HSE06+D3 gives C8H10 (space group P21/c) (at 1 GPa) a volume of 8.0 Å³ per atom. Experimentally, C8H10 (P21/c) at ambient pressure has a volume of 9.18 Å³/atom (160 K, diffraction).